rhombohedral molybdenum trioxide (R$\bar{3}$, #148) by hybrid DFT (HSE06) => theoretical bandgap energy 3.4 eV [lab value: MoO3 (Pnma): band gap 2.8 eV (powder, diffuse reflectance)]
wolframite-type gallium tantalate by DD-RSH-CAM with spin-orbit coupling => theoretical bandgap energy 6.3 eV [lab value: band gap 4.61 eV (powder, diffuse reflectance)]
trigonal Al$_{2}$O$_{7}$Te$_{2}$ (P$\bar{3}$m1, #164) by DFT (r2SCAN) => theoretical bandgap energy 4.3 eV
trigonal Pb$_{2}$GeTeSe$_{2}$ (P3m1, #156) by hybrid DFT (HSE06) => theoretical bandgap energy 0.9 eV
trigonal Si$_{4}$C$_{4}$O (P$\bar{3}$m1, #164) by hybrid DFT (HSE06) => theoretical bandgap energy 2.6 eV
cubic Ag$_{7}$AsSe$_{2}$S$_{4}$ (P2$_{1}$3, #198) by DFT (r2SCAN) => theoretical bandgap energy 0.7 eV
triclinic Zn$_{5}$O$_{8}$H$_{8}$Br$_{6}$ (P$\bar{1}$, #2) by r²SCAN+rVV10 => theoretical bandgap energy 1.6 eV
tetragonal Be$_{4}$MgSe$_{5}$ (I$\bar{4}$, #82) by r²SCAN+rVV10 => theoretical bandgap energy 3.2 eV
triclinic CH$_{2}$O$_{2}$F$_{2}$·HF (P$\bar{1}$, #2) by hybrid DFT (HSE06) => theoretical bandgap energy 9.6 eV
triclinic Re$_{4}$PS$_{8}$Br$_{2}$ (P$\bar{1}$, #2) by hybrid DFT (HSE06) => theoretical bandgap energy 1.9 eV
rhombohedral dysprosium indate (R$\bar{3}$, #148) by DFT (r2SCAN) (remark: 4f levels left out) => theoretical bandgap energy 3.5 eV
rhombohedral YTlSe$_{2}$ (R$\bar{3}$m, #166) by hybrid DFT (HSE06) => theoretical bandgap energy 1.8 eV
monoclinic Al$_{2}$BaSb$_{4}$ (C2/m, #12) by hybrid DFT (HSE06) => theoretical bandgap energy 0.4 eV
monoclinic vanadium dioxide (P2$_{1}$/c, #14) by SCAN => theoretical bandgap energy 0.3 eV [lab value: band gap 0.6 eV (298 K)]
monoclinic MgSiBP$_{3}$ (Cc, #9) by GW (G0W0 from r²SCAN) => theoretical bandgap energy 2.3 eV
MgZnO2 (Pmc21) by hybrid DFT (HSE06) => theoretical bandgap energy 3.8 eV [lab value: Mg0.5Zn0.5O (alloy): band gap 4.5 eV (film, metastable solid solution)]
trigonal In$_{4}$CaBaAs$_{2}$P$_{2}$ (P$\bar{3}$m1, #164) by G0W0 with spin-orbit coupling => theoretical bandgap energy 0.7 eV
K2Ba5Sb3As (Cmcm) by hybrid DFT (HSE06) => theoretical bandgap energy 1.0 eV
orthorhombic KGeNbO$_{5}$ (Pnma, #62) by hybrid DFT (HSE06) => theoretical bandgap energy 5.2 eV
CdI2-type nickel dioxide by DFT (r2SCAN) => theoretical bandgap energy 1.4 eV
rhombohedral Nb$_{2}$Zr$_{2}$C$_{3}$O (R$\bar{3}$m, #166) by DFT (r2SCAN) => theoretical bandgap energy 0.0 eV
trigonal AuTmTe$_{2}$ (P$\bar{3}$m1, #164) by hybrid DFT (HSE06) (remark: 4f levels left out) => theoretical bandgap energy 0.5 eV
monoclinic Ru$_{4}$ThAs$_{10}$P$_{2}$ (C2/m, #12) by hybrid DFT (HSE06) => theoretical bandgap energy 0.4 eV
CaHf5TiTaCo7Sb7As (R3m) by hybrid DFT (HSE06) => theoretical bandgap energy 0.5 eV
rhombohedral strontium dithionate (R$\bar{3}$, #148) by G0W0 with spin-orbit coupling => theoretical bandgap energy 8.5 eV
CdAl2SnN4 (Pmn21) by hybrid DFT (HSE06) => theoretical bandgap energy 2.5 eV
monoclinic ZnHgCs$_{2}$P$_{2}$ (C2/m, #12) by hybrid DFT (HSE06) => theoretical bandgap energy 1.2 eV
HgBe4TeSe3 (P3m1) by hybrid DFT (HSE06) => theoretical bandgap energy 0.5 eV
tetragonal AlZnHgCuS$_{4}$ (I$\bar{4}$, #82) by hybrid DFT (HSE06) => theoretical bandgap energy 2.1 eV
rhombohedral tin(II) metaphosphate (R$\bar{3}$, #148) by DD-RSH-CAM with spin-orbit coupling => theoretical bandgap energy 7.5 eV
KPt2O3 (R-3m) by optB86b-vdW => theoretical bandgap energy 0.6 eV
monoclinic Mg$_{2}$Sr$_{2}$Li$_{5}$O$_{2}$F$_{9}$ (P2$_{1}$/m, #11) by DFT (r2SCAN) => theoretical bandgap energy 4.5 eV